DFT results

Si2P2O (No. 36) was studied in PBE, where its hole effective mass (harmonic mean over directions) equals 0.868 m_0, its isotropic shear modulus μ (Hill approximation) equals 36.55 GPa and its polycrystalline Young's modulus (Hill) equals 83.06 GPa.
Within WC, YScF6 (No. 225) (remark: doubtful) is found to have a hole effective mass (harmonic mean over directions) of 3.973 m_0.
Within r2SCAN+D3(BJ), a two-dimensional (2D) nanosheet of AgBiOCl2 (No. 63) (1L nanosheet) (remark: doubtful) is found to have a hole effective mass (harmonic mean over directions) of 2.256 m_0.
Within PBEsol, InAlAsP (No. 8) is found to have a hole effective mass (harmonic mean over directions) of 0.229 m_0 and a mixing energy relative to InAlAs2 and InAlP2 in the Cm structure of 3.686 meV atom⁻¹.
Within PBE+D3(BJ), NbMo2ReS8 (Pm) is found to have a hole effective mass (harmonic mean over directions) of 0.819 m_0.
Within PBE+D3(BJ), a two-dimensional (2D) nanosheet of CdI2-type MgI2 (No. 164) (number of layers: 2) is found to have a hole effective mass (harmonic mean over directions) of 0.668 m_0.
Within PBE, tetragonal YPO4 is found to have a hole effective mass (harmonic mean over directions) of 2.826 m_0.
Within PBE, Li4BrCl3 (No. 221) (remark: doubtful) is found to have a hole effective mass (harmonic mean over directions) of 1.316 m_0.
Ti2SiGeO8 (Immm) was studied in r2SCAN+D3(BJ)-ATM, where its hole effective mass (harmonic mean over directions) equals 1.681 m_0.
Ca4Te3Se (No. 221) was studied in PBEsol, where its hole effective mass (harmonic mean over directions) equals 0.313 m_0, its isotropic shear modulus μ (Hill approximation) equals 26.98 GPa, its polycrystalline Young's modulus (Hill) equals 66.82 GPa, its maximum phonon frequency at Γ (simulation cell) equals 192.6 cm⁻¹, its mixing energy relative to CaSe and CaTe in the Fm-3m structure equals 31.72 meV atom⁻¹ and its isotropic Poisson ratio (VRH) equals 0.239.
Within PW91, Cd2Zn2SeS3 (No. 42) is found to have a hole effective mass (harmonic mean over directions) of 0.297 m_0.
Within WC, Sn2GeSiO8 (No. 2) is found to have a hole effective mass (harmonic mean over directions) of 1.653 m_0 and a mixing energy relative to Ge3SiO8 and Sn3SiO8 in the C2/m structure of 9.610 meV atom⁻¹.
Within PBE, SnGe2O6 (No. 5) (remark: doubtful) is found to have a hole effective mass (harmonic mean over directions) of 5.036 m_0.
Within PBEsol, InGaS2 (Pmn21) is found to have a hole effective mass (harmonic mean over directions) of 0.487 m_0, an isotropic shear modulus μ (Hill approximation) of 25.00 GPa, a polycrystalline Young's modulus (Hill) of 60.66 GPa, an isotropic Poisson ratio (VRH) of 0.213 and a longitudinal sound speed in the polycrystalline material of 3.766 km s⁻¹.
Within PBEsol, Pb3CdSeTe3 (Amm2) is found to have a hole effective mass (harmonic mean over directions) of 0.092 m_0.
Within LDA, 4H-GaSe is found to have a hole effective mass (harmonic mean over directions) of 0.199 m_0. Measurements on GaSe (P63mc) find a hole mass of 2.16 m_e (film, 1 layer, in the basal plane, room-temperature ARPES).